Relaxed structures from a DFT study of Si on Te's site in Bi2Te3 (R-3m)

They can include metastable forms and reference structures, such as a clean host or a free molecule. Learned potentials proposed many of the starting structures, and made any amorphous part.

A periodic cell (Bi20SiTe29, charge +4), relaxed in r2SCAN+rVV10:
50
Lattice="-10.9873 3.8061 0 -2.1975 6.3435 -10.4599 -2.1975 -8.8809 -10.4599" pbc="T T T"
Bi -8.748 0.04 -18.845
Bi -13.203 0.034 -18.702
Te -6.516 -1.265 -17.19
Te -10.979 -1.228 -17.053
Te -13.143 2.575 -17.076
Te -8.689 2.495 -17
Si -6.876 -3.892 -15.609
Te -13.105 -2.398 -14.255
Te -13.087 5.173 -14.266
Te -8.725 -2.391 -14.18
Te -10.854 1.348 -14.186
Te -6.43 1.402 -14.24
Bi -10.964 -3.809 -12.654
Bi -6.527 3.952 -12.577
Bi -13.149 7.736 -12.629
Bi -10.922 3.88 -12.48
Bi -8.605 0.269 -12.395
Bi -4.256 0.27 -12.392
Bi -12.892 -0.016 -12.341
Bi -6.706 -3.881 -12.162
Te -13.102 -5.013 -10.49
Te -8.799 -5.045 -10.454
Te -10.889 -1.185 -10.512
Te -4.326 2.533 -10.525
Te -6.577 6.443 -10.484
Te -4.34 -5.022 -10.399
Te -6.485 -1.168 -10.363
Te -13.111 2.593 -10.389
Te -8.694 2.632 -10.446
Te -10.994 6.391 -10.405
Bi -4.36 5.217 -8.606
Bi -2.053 -6.24 -8.408
Bi -6.531 1.171 -8.403
Bi -2.168 1.225 -8.364
Bi -10.904 1.345 -8.38
Bi -8.847 5.265 -8.428
Bi -4.288 -2.512 -8.303
Bi -8.619 -2.526 -8.174
Te -6.515 3.893 -6.709
Te -2.103 -3.799 -6.607
Te -8.734 0.009 -6.587
Te -4.363 0.002 -6.586
Te -10.945 3.846 -6.638
Te -2.276 3.835 -6.637
Te -8.721 2.603 -3.89
Te -6.547 -1.181 -3.828
Te -2.116 -1.092 -3.834
Te -4.41 2.628 -3.634
Bi -6.683 1.245 -2.035
Bi -2.043 1.356 -1.958

A periodic cell (Bi20SiTe29, charge +3, atomic moments summing to 0.6 μB), relaxed in r2SCAN+rVV10 with forces of up to 0.15 eV/Å left:
50
Lattice="-10.9873 3.8061 0 -2.1975 6.3435 -10.4599 -2.1975 -8.8809 -10.4599" pbc="T T T"
Bi -8.901 0.104 -18.875
Bi -13.265 -0.096 -18.789
Te -6.611 -1.323 -17.285
Te -10.998 -1.299 -17.085
Te -13.195 2.478 -17.106
Te -8.794 2.496 -17.055
Si -6.194 -1.367 -14.671
Te -13.148 -2.477 -14.213
Te -8.644 -2.42 -14.201
Te -6.523 1.223 -14.244
Te -10.956 1.288 -14.201
Te -13.189 5.037 -14.244
Te -8.755 5.09 -14.233
Bi -13.188 7.581 -12.552
Bi -10.982 3.817 -12.498
Bi -11.134 -3.913 -12.444
Bi -13.07 -0.035 -12.382
Bi -4.336 -0.027 -12.392
Bi -8.764 0.122 -12.367
Bi -6.579 4 -12.361
Bi -6.685 -3.927 -12.305
Te -8.794 -5.073 -10.482
Te -11.005 -1.234 -10.518
Te -6.575 6.322 -10.459
Te -13.183 10.112 -10.483
Te -4.386 -5.102 -10.419
Te -6.579 -1.239 -10.381
Te -4.358 2.473 -10.448
Te -13.164 2.551 -10.393
Te -8.77 2.564 -10.417
Te -10.977 6.353 -10.447
Bi -2.107 -6.305 -8.372
Bi -4.36 -2.537 -8.368
Bi -4.424 4.848 -8.405
Bi -6.599 1.221 -8.344
Bi -2.203 1.22 -8.331
Bi -10.963 1.298 -8.31
Bi -8.806 5.076 -8.349
Bi -8.745 -2.513 -8.238
Te -2.182 -3.841 -6.613
Te -4.41 -0.055 -6.596
Te -8.8 -0.024 -6.563
Te -11.001 3.773 -6.577
Te -6.623 3.764 -6.6
Te -2.243 3.773 -6.546
Te -2.192 -1.225 -3.792
Te -8.779 2.564 -3.81
Te -4.386 2.607 -3.764
Bi -6.631 1.242 -2.069
Bi -2.193 1.294 -2.067

A periodic cell (Bi20SiTe29, charge +2), relaxed in r2SCAN+rVV10:
50
Lattice="-10.9873 3.8061 0 -2.1975 6.3435 -10.4599 -2.1975 -8.8809 -10.4599" pbc="T T T"
Bi -8.93 0.003 -19.01
Bi -13.116 0.073 -18.937
Te -11.01 -1.309 -17.154
Te -8.841 2.432 -17.083
Te -6.571 -1.358 -17.044
Te -13.344 2.435 -17.016
Si -4.629 -2.686 -15.576
Te -13.149 -2.496 -14.266
Te -8.791 -2.486 -14.342
Te -11.011 1.294 -14.216
Te -6.543 1.313 -14.238
Te -13.198 5.084 -14.214
Bi -6.416 -3.727 -12.925
Bi -10.967 -3.841 -12.603
Bi -6.633 3.844 -12.551
Bi -8.755 0.017 -12.522
Bi -10.977 3.833 -12.493
Bi -13.153 7.624 -12.534
Bi -13.079 -0.131 -12.403
Bi -4.446 0.156 -12.337
Te -4.42 -5.082 -10.453
Te -8.671 -5.023 -10.53
Te -11.049 -1.236 -10.545
Te -8.784 2.501 -10.453
Te -4.406 2.476 -10.488
Te -2.204 6.324 -10.476
Te -6.641 -1.294 -10.424
Te -2.194 -1.242 -10.357
Te -10.992 6.344 -10.432
Te -6.568 6.306 -10.428
Bi -2.188 1.077 -8.45
Bi -2.233 -6.352 -8.445
Bi -4.44 -2.598 -8.355
Bi -6.624 1.157 -8.402
Bi -8.802 5.027 -8.395
Bi -4.436 5.101 -8.373
Bi -10.973 1.227 -8.345
Bi -8.768 -2.614 -8.244
Te -6.604 3.735 -6.67
Te -2.234 -3.886 -6.639
Te -8.829 -0.093 -6.584
Te -4.413 -0.082 -6.632
Te -11.007 3.729 -6.632
Te -2.199 3.947 -6.512
Te -4.369 2.546 -3.863
Te -6.592 -1.231 -3.827
Te -2.171 -1.226 -3.805
Te -8.742 2.548 -3.824
Bi -6.586 1.276 -2.071
Bi -2.203 1.27 -2.052

A periodic cell (Bi20SiTe29, charge +2), relaxed in r2SCAN+rVV10 with forces of up to 0.10 eV/Å left:
50
Lattice="-10.9873 3.8061 0 -2.1975 6.3435 -10.4599 -2.1975 -8.8809 -10.4599" pbc="T T T"
Te -15.332 1.24 -20.855
Bi -8.746 0.047 -18.825
Bi -13.037 0.117 -18.803
Te -10.93 -1.289 -17.079
Te -13.178 2.597 -17.141
Te -6.574 -1.22 -17.025
Si -4.773 -4.059 -14.436
Te -13.085 -2.714 -14.3
Te -8.859 -2.425 -14.284
Te -11.061 1.329 -14.331
Te -13.181 5.164 -14.269
Te -6.579 1.375 -14.236
Bi -13.387 -0.204 -12.842
Bi -6.763 -3.593 -12.527
Bi -8.877 0.112 -12.532
Bi -11.02 3.825 -12.547
Bi -6.641 3.882 -12.532
Bi -13.141 7.67 -12.541
Bi -10.949 -3.81 -12.441
Bi -4.422 0.302 -12.368
Te -4.394 -5.029 -10.484
Te -6.599 -1.176 -10.485
Te -8.793 2.577 -10.456
Te -4.388 2.571 -10.5
Te -10.964 6.331 -10.478
Te -8.754 -5.104 -10.393
Te -11.001 -1.211 -10.448
Te -2.194 -1.169 -10.359
Te -6.542 6.331 -10.402
Bi -2.197 -6.268 -8.465
Bi -4.444 -2.56 -8.382
Bi -8.807 -2.432 -8.374
Bi -2.205 1.085 -8.403
Bi -10.987 1.248 -8.412
Bi -6.618 1.292 -8.38
Bi -8.778 5.067 -8.346
Bi -4.403 5.24 -8.251
Te -2.232 -3.819 -6.657
Te -6.622 -3.816 -6.632
Te -8.806 0.02 -6.608
Te -4.428 -0.043 -6.631
Te -11.001 3.755 -6.633
Te -6.577 3.776 -6.609
Te -2.142 4.121 -6.482
Te -6.595 -1.176 -3.804
Te -2.172 -1.204 -3.79
Te -8.69 2.594 -3.736
Te -4.156 2.657 -3.734
Bi -6.659 1.22 -1.891
Bi -2.133 1.189 -1.917

A periodic cell (Bi20SiTe29, charge +1, atomic moments summing to 0.5 μB), relaxed in r2SCAN+rVV10 with forces of up to 0.11 eV/Å left:
50
Lattice="-10.9873 3.8061 0 -2.1975 6.3435 -10.4599 -2.1975 -8.8809 -10.4599" pbc="T T T"
Bi -8.754 0.02 -18.894
Bi -13.075 0.058 -18.835
Te -10.942 -1.323 -17.115
Te -13.202 2.507 -17.104
Te -8.842 2.475 -17.113
Te -6.575 -1.286 -17.003
Si -4.42 -3.138 -14.817
Te -13.108 -2.595 -14.307
Te -8.808 -2.491 -14.295
Te -10.949 1.32 -14.317
Te -8.795 5.11 -14.26
Te -6.576 1.318 -14.219
Te -13.195 5.11 -14.227
Bi -6.494 -3.811 -12.86
Bi -13.303 0.002 -12.949
Bi -8.813 0.014 -12.49
Bi -10.986 3.842 -12.488
Bi -6.63 3.849 -12.511
Bi -13.137 7.649 -12.509
Bi -10.939 -3.8 -12.446
Bi -4.433 0.217 -12.352
Te -4.378 -5.063 -10.472
Te -4.409 2.499 -10.493
Te -8.736 -5.097 -10.438
Te -6.611 -1.277 -10.434
Te -2.199 -1.258 -10.352
Te -11.04 -1.24 -10.444
Te -8.8 2.51 -10.442
Te -11.004 6.291 -10.431
Te -6.543 6.289 -10.402
Te -13.173 10.117 -10.427
Bi -2.204 -6.332 -8.434
Bi -4.451 -2.617 -8.381
Bi -8.82 -2.511 -8.402
Bi -2.173 1.016 -8.442
Bi -10.98 1.184 -8.372
Bi -6.617 1.171 -8.399
Bi -8.775 5.035 -8.363
Bi -4.378 5.156 -8.191
Te -2.24 -3.881 -6.629
Te -8.817 -0.066 -6.596
Te -4.419 -0.097 -6.633
Te -11.004 3.71 -6.628
Te -6.603 3.732 -6.62
Te -2.164 4.017 -6.341
Te -2.172 -1.224 -3.775
Te -4.404 2.466 -3.791
Te -8.728 2.583 -3.741
Bi -6.595 1.246 -1.98
Bi -2.169 1.253 -1.981

A periodic cell (Bi20SiTe29, charge +1, atomic moments summing to 0.5 μB), relaxed in r2SCAN+rVV10:
50
Lattice="-10.9873 3.8061 0 -2.1975 6.3435 -10.4599 -2.1975 -8.8809 -10.4599" pbc="T T T"
Te -15.366 1.296 -20.864
Bi -8.751 0.08 -18.86
Bi -13.079 0.099 -18.808
Te -10.941 -1.269 -17.087
Te -13.198 2.566 -17.109
Te -6.569 -1.225 -16.985
Te -4.362 -4.77 -16.748
Si -4.448 -3.089 -14.735
Te -13.11 -2.538 -14.285
Te -8.805 -2.433 -14.275
Te -10.95 1.384 -14.301
Te -6.571 1.387 -14.209
Te -13.178 5.188 -14.223
Bi -13.306 0.065 -12.93
Bi -6.515 -3.76 -12.807
Bi -8.803 0.075 -12.48
Bi -10.984 3.904 -12.475
Bi -6.621 3.914 -12.488
Bi -13.134 7.712 -12.49
Bi -10.945 -3.746 -12.434
Bi -4.42 0.295 -12.356
Te -6.582 -1.205 -10.453
Te -4.396 2.563 -10.482
Te -8.748 -5.051 -10.399
Te -4.375 -5.005 -10.448
Te -11.025 -1.189 -10.421
Te -2.191 -1.207 -10.356
Te -8.793 2.578 -10.431
Te -11.001 6.347 -10.415
Te -6.538 6.35 -10.384
Bi -2.171 1.069 -8.452
Bi -2.207 -6.259 -8.422
Bi -4.456 -2.556 -8.371
Bi -8.83 -2.454 -8.406
Bi -10.97 1.247 -8.356
Bi -6.612 1.227 -8.396
Bi -8.774 5.093 -8.347
Bi -4.375 5.213 -8.173
Te -6.633 -3.809 -6.637
Te -2.237 -3.809 -6.618
Te -8.807 0.005 -6.588
Te -4.413 -0.031 -6.631
Te -11.004 3.77 -6.619
Te -6.6 3.786 -6.611
Te -6.589 -1.178 -3.789
Te -2.164 -1.162 -3.757
Te -4.405 2.52 -3.758
Te -8.726 2.643 -3.731
Bi -6.6 1.292 -1.972
Bi -2.17 1.308 -1.96

A periodic cell (Bi20SiTe29, charge -1, atomic moments summing to 0.6 μB), relaxed in r2SCAN+rVV10 with forces of up to 0.23 eV/Å left:
50
Lattice="-10.9873 3.8061 0 -2.1975 6.3435 -10.4599 -2.1975 -8.8809 -10.4599" pbc="T T T"
Bi -8.764 0.03 -18.9
Bi -13.142 0.061 -18.811
Te -10.973 -1.291 -17.117
Te -6.609 -1.292 -17.097
Te -13.232 2.523 -17.065
Si -4.388 -2.674 -14.581
Te -13.143 -2.53 -14.309
Te -8.776 -2.477 -14.303
Te -10.982 1.343 -14.291
Te -6.604 1.29 -14.292
Te -13.179 5.098 -14.266
Te -8.756 5.107 -14.229
Bi -4.454 -0.265 -12.872
Bi -13.381 0.065 -12.88
Bi -6.427 -3.723 -12.803
Bi -10.937 -3.796 -12.483
Bi -8.835 0.005 -12.506
Bi -11.001 3.844 -12.482
Bi -6.57 3.801 -12.474
Bi -13.199 7.598 -12.467
Te -13.174 -5.075 -10.457
Te -8.77 -5.081 -10.463
Te -4.381 -5.057 -10.469
Te -6.61 -1.261 -10.459
Te -11.022 -1.247 -10.455
Te -8.793 2.535 -10.454
Te -6.56 6.314 -10.451
Te -2.203 -1.212 -10.384
Te -4.384 2.511 -10.436
Te -10.985 6.332 -10.441
Bi -8.844 -2.502 -8.477
Bi -2.205 1.17 -8.469
Bi -2.224 -6.35 -8.412
Bi -4.444 -2.561 -8.41
Bi -11 1.227 -8.41
Bi -6.579 1.232 -8.438
Bi -8.779 5.059 -8.371
Bi -4.354 5.042 -8.328
Te -6.632 -3.839 -6.688
Te -2.237 -3.848 -6.659
Te -8.801 -0.049 -6.667
Te -4.411 -0.05 -6.658
Te -11.01 3.749 -6.658
Te -6.605 3.759 -6.636
Te -2.187 4.026 -6.419
Te -2.17 -1.232 -3.772
Te -8.77 2.571 -3.758
Te -4.365 2.551 -3.824
Bi -6.568 1.294 -2.017
Bi -2.18 1.286 -2.025

A periodic cell (Bi20SiTe29), relaxed in r2SCAN+rVV10 with forces of up to 0.12 eV/Å left:
50
Lattice="-10.9873 3.8061 0 -2.1975 6.3435 -10.4599 -2.1975 -8.8809 -10.4599" pbc="T T T"
Bi -8.756 0.041 -18.932
Bi -13.091 0.088 -18.839
Te -10.956 -1.305 -17.138
Te -13.236 2.507 -17.071
Te -8.833 2.468 -17.133
Te -6.612 -1.254 -17.04
Si -4.384 -2.825 -14.906
Te -13.108 -2.58 -14.315
Te -8.785 -2.485 -14.306
Te -10.978 1.325 -14.311
Te -6.595 1.319 -14.238
Te -13.195 5.12 -14.246
Bi -13.428 0.034 -13.036
Bi -6.418 -3.774 -12.882
Bi -10.922 -3.783 -12.469
Bi -8.841 0.017 -12.508
Bi -10.999 3.846 -12.5
Bi -6.626 3.866 -12.524
Bi -13.141 7.661 -12.529
Bi -4.457 0.168 -12.434
Te -8.727 -5.067 -10.477
Te -4.371 -5.063 -10.478
Te -8.802 2.523 -10.465
Te -4.406 2.464 -10.534
Te -11.002 6.317 -10.454
Te -6.611 -1.263 -10.436
Te -2.193 -1.269 -10.389
Te -11.029 -1.248 -10.434
Te -6.551 6.292 -10.449
Te -2.202 6.319 -10.449
Bi -2.175 1.034 -8.501
Bi -2.212 -6.329 -8.445
Bi -4.466 -2.6 -8.387
Bi -8.873 -2.526 -8.443
Bi -10.978 1.194 -8.382
Bi -6.619 1.181 -8.426
Bi -8.774 5.064 -8.385
Bi -4.352 5.161 -8.185
Te -4.418 -0.074 -6.66
Te -11.009 3.732 -6.659
Te -2.239 -3.875 -6.645
Te -8.815 -0.074 -6.623
Te -6.61 3.755 -6.637
Te -2.178 4.101 -6.284
Te -6.592 -1.217 -3.812
Te -2.173 -1.211 -3.797
Te -4.388 2.507 -3.814
Te -8.737 2.599 -3.766
Bi -6.574 1.272 -2.012
Bi -2.171 1.276 -2.005

A periodic cell (Bi20SiTe29, charge -1, atomic moments summing to 0.6 μB), relaxed in r2SCAN+rVV10 with forces of up to 0.19 eV/Å left:
50
Lattice="-10.9873 3.8061 0 -2.1975 6.3435 -10.4599 -2.1975 -8.8809 -10.4599" pbc="T T T"
Bi -8.766 0.022 -18.885
Bi -13.142 0.057 -18.808
Te -10.974 -1.3 -17.114
Te -6.607 -1.29 -17.096
Te -13.22 2.53 -17.079
Si -4.395 -2.674 -14.491
Te -13.146 -2.53 -14.297
Te -8.775 -2.488 -14.3
Te -10.988 1.338 -14.292
Te -6.606 1.292 -14.303
Te -13.18 5.097 -14.274
Te -8.757 5.107 -14.24
Bi -4.454 -0.262 -12.872
Bi -6.44 -3.733 -12.76
Bi -13.366 0.059 -12.825
Bi -10.944 -3.805 -12.483
Bi -8.834 0 -12.524
Bi -11.002 3.842 -12.491
Bi -6.57 3.797 -12.489
Bi -13.199 7.597 -12.475
Te -8.778 -5.094 -10.451
Te -4.381 -5.06 -10.47
Te -6.61 -1.26 -10.466
Te -11.017 -1.25 -10.459
Te -8.789 2.538 -10.463
Te -6.564 6.313 -10.458
Te -13.175 10.142 -10.457
Te -2.211 -1.196 -10.398
Te -4.382 2.523 -10.433
Te -10.987 6.331 -10.444
Bi -8.831 -2.499 -8.49
Bi -2.22 -6.352 -8.405
Bi -4.438 -2.555 -8.426
Bi -11.005 1.241 -8.427
Bi -6.579 1.247 -8.431
Bi -2.202 1.204 -8.445
Bi -8.782 5.056 -8.391
Bi -4.354 5.035 -8.338
Te -6.629 -3.834 -6.692
Te -2.233 -3.841 -6.669
Te -8.802 -0.04 -6.678
Te -4.412 -0.044 -6.662
Te -11.004 3.757 -6.659
Te -6.612 3.759 -6.638
Te -2.19 4.014 -6.422
Te -2.167 -1.234 -3.783
Te -8.771 2.566 -3.767
Te -4.365 2.55 -3.817
Bi -6.568 1.286 -2.023
Bi -2.18 1.279 -2.031

A periodic cell (Bi20SiTe29, charge +2), relaxed in r2SCAN+rVV10 with forces of up to 0.15 eV/Å left:
50
Lattice="-10.9873 3.8061 0 -2.1975 6.3435 -10.4599 -2.1975 -8.8809 -10.4599" pbc="T T T"
Bi -13.192 -0.168 -18.987
Bi -8.892 -0.058 -18.826
Te -13.26 2.45 -17.345
Te -11.092 -1.365 -17.1
Te -6.636 -1.338 -17.112
Te -8.891 2.444 -17.099
Si -13.627 2.365 -14.682
Te -13.248 -2.475 -14.267
Te -8.754 -2.498 -14.25
Te -8.812 5.068 -14.25
Te -6.573 1.241 -14.189
Te -11.219 1.323 -14.241
Te -13.152 4.987 -14.238
Bi -6.554 -3.88 -12.553
Bi -11.004 -3.744 -12.586
Bi -13.462 -0.011 -12.475
Bi -6.614 3.821 -12.518
Bi -8.702 -0.087 -12.372
Bi -10.928 3.796 -12.373
Bi -13.179 7.772 -12.448
Bi -4.379 0.108 -12.342
Te -8.767 -5.039 -10.543
Te -11.098 -1.261 -10.467
Te -6.615 -1.295 -10.496
Te -4.411 2.468 -10.478
Te -11.014 6.278 -10.461
Te -6.64 6.306 -10.473
Te -2.217 6.288 -10.518
Te -4.505 -5.121 -10.428
Te -2.23 -1.308 -10.387
Te -8.802 2.488 -10.432
Bi -2.33 -6.311 -8.455
Bi -8.769 -2.48 -8.463
Bi -10.998 1.229 -8.383
Bi -8.806 5.015 -8.373
Bi -4.415 5.083 -8.374
Bi -4.396 -2.611 -8.285
Bi -6.598 1.238 -8.303
Bi -2.209 1.212 -8.341
Te -2.242 -3.914 -6.606
Te -8.827 -0.075 -6.623
Te -4.442 -0.092 -6.591
Te -11.03 3.731 -6.618
Te -6.624 3.749 -6.618
Te -2.246 3.796 -6.636
Te -2.194 -1.257 -3.808
Te -4.408 2.55 -3.841
Te -8.8 2.582 -3.813
Bi -6.601 1.264 -2.079
Bi -2.253 1.264 -2.098

A periodic cell (Bi38SiTe56), relaxed in r2SCAN+rVV10:
95
Lattice="-4.3949 10.1496 -10.4599 -15.3822 3.8061 0 -4.3949 12.687 10.4599" pbc="T T T"
Te -19.783 13.988 -10.348
Bi -8.861 12.775 -8.394
Bi -13.231 12.73 -8.342
Bi -6.623 9.057 -8.206
Bi -17.561 12.864 -8.178
Te -15.366 11.413 -6.673
Te -11.001 11.454 -6.681
Te -6.653 11.621 -6.659
Te -13.15 15.288 -6.709
Te -8.802 15.311 -6.73
Te -17.493 15.411 -6.658
Te -4.397 8.442 -6.02
Si -4.365 9.905 -3.864
Te -8.807 10.153 -3.779
Te -15.361 14.015 -3.752
Te -6.628 14.035 -3.766
Te -17.552 17.826 -3.753
Te -6.629 6.273 -3.724
Te -11.03 6.366 -3.662
Te -17.57 10.095 -3.74
Te -13.179 10.192 -3.691
Te -10.973 14.037 -3.666
Te -13.19 17.828 -3.659
Te -8.784 17.831 -3.652
Bi -19.779 16.278 -2.54
Bi -6.446 8.874 -2.27
Bi -17.643 12.712 -2.27
Bi -8.754 12.608 -2.1
Bi -4.373 5.07 -1.966
Bi -15.363 8.935 -1.979
Bi -10.981 8.902 -1.994
Bi -13.169 12.738 -2.006
Bi -15.396 16.501 -1.971
Bi -10.997 16.605 -1.971
Bi -13.209 5.115 -1.935
Bi -8.808 5.124 -1.941
Bi -6.546 16.59 -1.935
Bi -17.592 20.35 -1.941
Bi -13.154 20.34 -1.938
Bi -8.785 20.35 -1.944
Te -2.197 3.839 0.039
Te -6.622 3.85 0.029
Te -4.39 7.641 -0.023
Te -13.175 7.668 0.037
Te -8.771 7.667 -0.008
Te -15.367 11.454 0.027
Te -10.973 11.486 -0.002
Te -6.581 11.456 -0.044
Te -17.611 15.236 -0.043
Te -13.186 15.268 0.031
Te -19.792 19.007 -0.002
Te -15.386 19.055 0.043
Te -11.046 3.818 0.119
Te -8.803 15.289 0.098
Te -10.976 19.109 0.102
Te -13.135 22.849 0.134
Te -21.993 22.872 0.062
Te -17.575 22.855 0.05
Bi -6.589 6.407 2
Bi -10.897 6.483 2.018
Bi -4.425 10.147 1.989
Bi -17.596 10.211 1.995
Bi -13.228 10.214 2.022
Bi -8.765 10.197 1.986
Bi -6.568 13.875 2.007
Bi -15.461 13.994 1.958
Bi -8.808 17.56 1.98
Bi -17.606 17.734 1.991
Bi -19.812 21.494 1.991
Bi -15.368 6.417 2.08
Bi -11.061 13.903 2.113
Bi -13.202 17.776 2.063
Bi -15.426 21.584 2.092
Te -6.586 8.925 3.722
Te -15.385 8.955 3.741
Te -10.95 8.965 3.733
Te -17.599 12.728 3.711
Te -8.778 12.684 3.737
Te -6.593 16.438 3.718
Te -19.767 16.462 3.724
Te -15.407 16.5 3.724
Te -17.611 20.276 3.733
Te -13.244 12.707 3.77
Te -10.995 16.469 3.761
Te -13.214 20.318 3.796
Te -15.384 11.487 6.799
Te -10.986 11.45 6.823
Te -6.59 11.461 6.803
Te -8.771 15.223 6.804
Te -17.583 15.277 6.817
Te -13.185 15.254 6.827
Te -19.783 19.064 6.808
Bi -15.393 14.007 8.528
Bi -10.977 13.985 8.492
Bi -6.56 13.973 8.527

A periodic cell (Bi38SiTe56, charge -1, atomic moments summing to 0.5 μB), relaxed in r2SCAN+rVV10:
95
Lattice="-4.3949 10.1496 -10.4599 -15.3822 3.8061 0 -4.3949 12.687 10.4599" pbc="T T T"
Bi -17.573 12.691 -8.411
Bi -13.215 12.696 -8.43
Bi -8.794 12.685 -8.415
Te -13.183 15.237 -6.75
Te -8.801 15.234 -6.751
Te -4.389 7.649 -6.701
Te -15.376 11.408 -6.74
Te -10.995 11.421 -6.74
Te -6.564 11.405 -6.716
Te -17.603 15.213 -6.699
Te -6.583 6.346 -3.762
Te -17.602 10.164 -3.774
Te -8.811 10.197 -3.762
Te -15.394 13.992 -3.77
Te -6.627 13.971 -3.765
Te -17.572 17.774 -3.763
Te -10.979 6.362 -3.721
Te -13.187 10.172 -3.724
Si -4.394 10.177 -3.729
Te -11.002 13.975 -3.709
Te -13.203 17.776 -3.714
Te -8.786 17.767 -3.712
Bi -6.451 8.981 -2.274
Bi -17.717 12.784 -2.269
Bi -19.783 16.353 -2.274
Bi -13.175 5.098 -2.025
Bi -8.763 5.104 -2.021
Bi -4.381 5.102 -2.021
Bi -15.388 8.928 -2.028
Bi -10.963 8.901 -2.029
Bi -13.215 12.702 -2.025
Bi -8.784 12.706 -2.013
Bi -15.399 16.496 -2.019
Bi -10.989 16.511 -2.024
Bi -6.57 16.486 -2.01
Bi -17.595 20.29 -2.013
Bi -13.178 20.31 -2.018
Bi -8.775 20.305 -2.018
Te -15.379 3.809 0
Te -10.988 3.808 -0.009
Te -6.58 3.801 -0.004
Te -2.201 3.807 -0.006
Te -13.203 7.626 -0.021
Te -8.805 7.617 -0.001
Te -4.401 7.619 -0.013
Te -15.409 11.435 -0.01
Te -11.003 11.433 -0.013
Te -6.609 11.43 -0.002
Te -17.602 15.233 -0.007
Te -13.197 15.232 -0.003
Te -8.801 15.249 0.011
Te -19.781 19.03 0.015
Te -15.386 19.032 0.004
Te -10.985 19.037 0.011
Te -21.975 22.836 0.003
Te -17.576 22.838 0.001
Te -13.181 22.843 0.007
Bi -15.379 6.343 2.04
Bi -10.971 6.388 2.008
Bi -6.597 6.361 1.981
Bi -4.427 10.141 1.999
Bi -17.613 10.163 1.987
Bi -13.255 10.173 1.979
Bi -8.809 10.153 1.995
Bi -11.016 13.938 2.037
Bi -6.608 13.929 1.993
Bi -15.435 13.952 1.983
Bi -17.612 17.728 1.996
Bi -13.207 17.748 2.029
Bi -19.788 21.508 1.996
Bi -15.405 21.56 2.033
Bi -10.988 21.567 2.033
Bi -8.793 17.767 2.058
Te -15.395 8.882 3.712
Te -11.012 8.899 3.705
Te -6.608 8.877 3.704
Te -17.598 12.681 3.707
Te -13.207 12.68 3.713
Te -8.797 12.678 3.715
Te -19.794 16.479 3.711
Te -15.394 16.476 3.712
Te -10.993 16.482 3.727
Te -6.592 16.48 3.724
Te -17.581 20.284 3.72
Te -13.186 20.29 3.721
Te -15.386 11.426 6.741
Te -6.591 11.425 6.739
Te -17.577 15.236 6.741
Te -13.178 15.239 6.745
Te -8.788 15.241 6.74
Te -19.78 19.057 6.738
Te -11.001 11.415 6.75
Bi -15.366 13.97 8.442
Bi -10.972 13.959 8.436
Bi -6.577 13.968 8.436

A periodic cell (Bi38SiTe56, charge +2), relaxed in r2SCAN+rVV10:
95
Lattice="-4.3949 10.1496 -10.4599 -15.3822 3.8061 0 -4.3949 12.687 10.4599" pbc="T T T"
Te -4.421 10.163 -10.439
Bi -8.927 12.729 -8.52
Bi -17.582 12.759 -8.462
Bi -13.221 12.676 -8.399
Te -6.538 11.348 -6.669
Te -15.419 11.42 -6.697
Te -11.001 11.416 -6.736
Te -13.225 15.222 -6.731
Te -8.805 15.199 -6.724
Te -4.429 7.756 -6.626
Te -17.641 15.218 -6.643
Si -4.534 10.108 -5.395
Te -11.013 6.368 -3.709
Te -6.563 6.396 -3.735
Te -8.719 10.141 -3.736
Te -17.586 10.159 -3.708
Te -13.152 10.156 -3.715
Te -15.422 13.946 -3.687
Te -10.971 13.968 -3.722
Te -6.584 14.003 -3.676
Te -17.617 17.782 -3.689
Te -13.207 17.761 -3.715
Te -8.819 17.801 -3.718
Bi -6.194 9.051 -2.406
Bi -8.798 5.155 -2.063
Bi -15.353 8.866 -2.061
Bi -8.748 12.621 -2.053
Bi -13.203 5.071 -2.014
Bi -4.376 5.103 -2.018
Bi -10.94 8.905 -2.006
Bi -13.152 12.705 -2.04
Bi -15.399 16.494 -2.008
Bi -11.006 16.491 -2.035
Bi -6.611 16.574 -2.041
Bi -17.539 20.344 -2.033
Bi -13.183 20.296 -2.024
Bi -8.791 20.338 -2.019
Bi -17.526 12.624 -1.918
Bi -19.778 16.663 -1.878
Te -15.456 11.458 -0.072
Te -11.001 3.802 0.023
Te -2.197 3.808 0.013
Te -13.205 7.624 0.011
Te -8.781 7.612 0.024
Te -4.486 7.632 -0.02
Te -11.012 11.428 0.012
Te -6.608 11.361 -0.016
Te -17.59 15.222 0.035
Te -13.204 15.224 0.008
Te -19.782 18.988 -0.038
Te -15.406 19.029 0.011
Te -10.999 19.036 0.029
Te -17.609 22.829 0.007
Te -13.193 22.828 0.024
Te -21.998 22.875 0.04
Te -6.604 3.798 0.054
Te -8.798 15.241 0.058
Bi -10.877 6.407 1.883
Bi -8.826 17.591 1.945
Bi -15.371 6.374 2.003
Bi -4.425 10.126 2.038
Bi -17.667 10.155 2.004
Bi -8.805 10.172 2.047
Bi -6.608 13.85 2.037
Bi -13.22 17.741 2.029
Bi -11.076 21.534 1.969
Bi -15.439 21.551 2.036
Bi -6.613 6.354 2.088
Bi -13.189 10.123 2.09
Bi -11.052 13.922 2.053
Bi -15.427 13.962 2.063
Bi -17.587 17.736 2.07
Bi -19.827 21.621 2.108
Te -15.449 8.906 3.706
Te -11.005 8.859 3.719
Te -17.608 12.669 3.738
Te -6.615 16.423 3.704
Te -11.007 16.466 3.726
Te -17.61 20.291 3.749
Te -13.22 20.284 3.716
Te -6.619 8.888 3.759
Te -13.216 12.672 3.759
Te -8.812 12.674 3.754
Te -19.781 16.451 3.751
Te -15.39 16.48 3.765
Te -15.393 11.449 6.739
Te -10.979 11.439 6.724
Te -6.613 11.436 6.746
Te -17.592 15.241 6.739
Te -19.784 19.023 6.728
Te -8.811 15.249 6.751
Te -13.186 15.26 6.754
Bi -15.378 13.969 8.44
Bi -11.003 13.973 8.426
Bi -6.603 13.976 8.437
